Computed values

Q: What does r2SCAN give for O<sub>4</sub>TiZr (Pmmn)?
A: The volume is 10.6 Å³/atom.

Q: What does PBE give for Au<sub>2</sub>CuInSn<sub>4</sub> (Pmn2<sub>1</sub>) (at p = 1.5 GPa)?
A: The density of states within about 0.4 eV of the Fermi level is 0.385 states/eV per atom.

Q: What does PBEsol give for HfSiW (P3m1)?
A: The elastic constant C13 is 150.0 GPa, the elastic constant C33 is 260.3 GPa, the elastic constant C44 is 88.88 GPa, the Poisson's ratio (Hill average) is 0.396, the longitudinal speed of sound in a polycrystal is 4.178 km/s and the transverse speed of sound in a polycrystal is 1.736 km/s.

Task: estimate the PBE+D4 result for C (Fd-3m).
Answer: volume 5.6 Å³/atom
Experimentally, C (Fd-3m) has a volume of 5.67 Å³/atom (diffraction).